Simulation summary

ordered Mg$_{0.5}$Zn$_{0.5}$O in R3m, rhombohedral, +1.2% equibiaxial strain in (10-10) by GW (G0W0 from r²SCAN) -> calculated smallest direct gap 3.609 eV; vs lab value: Mg0.5Zn0.5O (alloy, P63mc): band gap = 4.5 eV (film)